DFT results

crystal; symmetry; case; theory; result; expt.
ordered Ta2Ga0.5Al0.5C; P-6m2, hexagonal; -; r²SCAN+D3(BJ)-ATM; calculated electronic band gap 0.00 eV; -
Al9Ti2W; Fmmm, orthorhombic; -; r²SCAN; average nearest-neighbor distance around W (CN = 12) 2.791 Å; -
Ag3PSe4; I-42m, tetragonal; -; rMGGAC; median energy of optical transitions 4.959 eV; -
InO6Sr2Ta; C2/m, monoclinic; neutral strontium monovacancy, simulation box of 30 atoms; HSEsol; "calculated largest energy gap near the Fermi level 4.787 eV; calculated gap between the highest occupied and lowest unoccupied levels 0.000 eV; total magnetization of the cell 2 Bohr magnetons; largest local magnetic moment (spin contribution) 0.542 Bohr magnetons"; undoped InO6Sr2Ta (P21/c): band gap 3.84 eV (powder, diffuse reflectance)
AlAuHf; P-6m2, hexagonal; neutral gold monovacancy, simulation box of 36 atoms; r²SCAN; "mean outward displacement of first-shell atoms from the defect site -0.110 Å; largest displacement of a host atom 0.110 Å"; -
C3Hf2Nb2 (001) surface; C2/m, monoclinic; 5.3 Å slab; PET-OMat-S (machine-learned potential); surface formation energy 2.01 J/m²; -
Fe3Sn7; Im-3m, cubic; neutral boron interstitial defect, simulation box of 40 atoms; SCAN+rVV10; calculated gap between the highest occupied and lowest unoccupied levels 0.000 eV; -
Cl4CsFe; Pnma, orthorhombic; -; WC; largest local magnetic moment (spin contribution) 3.669 Bohr magnetons; -
O4S3Y4; Amm2, orthorhombic; neutral yttrium monovacancy (site 3 of 3), simulation box of 33 atoms; HSE; "calculated largest energy gap near the Fermi level 1.589 eV; calculated gap between the highest occupied and lowest unoccupied levels 0.099 eV; total magnetization of the cell 1 Bohr magnetons; largest local magnetic moment (spin contribution) 0.173 Bohr magnetons"; -
Ca2N4SrW; Pmn21, orthorhombic; silver-for-strontium substitution, site fraction 1/4; BLYP; "total magnetization of the cell 0.999 Bohr magnetons; largest local magnetic moment (spin contribution) 0.198 Bohr magnetons"; -
LaSi2Y; Amm2, orthorhombic; -; r²SCAN; bulk modulus 77 GPa; -
ordered Cs0.75Rb0.25Se3; P1, triclinic; -; HSE; formation energy from the elements -0.59 eV atom⁻¹; -